Ga3PAs2 in Imm2
functional: DFT-LDA
volume per atom: 21.2 Å3/atom

YSc4InN6 in Cm
functional: GGA-PBEsol
E_f: -1.64 eV per atom

Ba2SiGeF12 in C2/m
functional: optB86b-vdW
remark: doubtful: it includes the strain energy of another functional's geometry
E_f: -3.44 eV per atom

TaSi2 in Cmcm
functional: GGA-PBE
D_calc: 8.654 g cm⁻³
mean nearest-neighbor separation: 2.531 Å
unit-cell edge length a: 3.564 Å
b-axis length: 14.27 Å
c-axis length: 3.578 Å
average Ta-site bond length (10 nearest neighbors): 2.722 Å
lab value: TaSi2 (C40, P6222): density = 9.1 g/cm³

MoNbCo6 in P-6m2
functional: WC
remark: doubtful: it includes the strain energy of another functional's geometry
E_f: -0.17 eV per atom

WZrS3Se in P3m1
functional: GFN1-xTB (tight binding)
remark: doubtful: it relaxed to a cell whose proportions differ from the given one's by over 8%
lowest zone-center optical phonon frequency (negative if imaginary): 23.10 cm-1

Sr2PdO3 in Immm, (001) in-plane biaxial strain of +2.4%
functional: PET-OMat-S (machine-learned potential)
lowest zone-center optical phonon frequency (negative if imaginary): -76.32 cm-1

ordered Ge0.625Si0.375 in P3m1, (0001) in-plane biaxial strain of +2.4%
functional: PET-OMat-S (machine-learned potential)
strain-induced change in total energy: 12.86 meV per atom
half-trace of the in-plane stress tensor (compression negative): 3.624 GPa

ordered Hf0.5Zr0.5O2 in Pc
functional: GGA-PBE
remark: doubtful: it includes the strain energy of another functional's geometry
E_f: -3.52 eV per atom

zinc-blende NbN
functional: GGA-PBE
volume per atom: 13.5 Å3/atom
lab value: NbN (Fm-3m): volume = 10.52 Å³/atom (diffraction)

Ga5Al3Sb3As5 in P3m1
functional: PET-OMAD-S (machine-learned potential)
E_f: -0.23 eV per atom

Fe6GaSn in P4/mmm, [100], [001] shear strain component = +0.75%
functional: SevenNet-0 (machine-learned potential)
strain-induced change in total energy: 0.192 meV per atom
shear stress σ_s: 0.628 GPa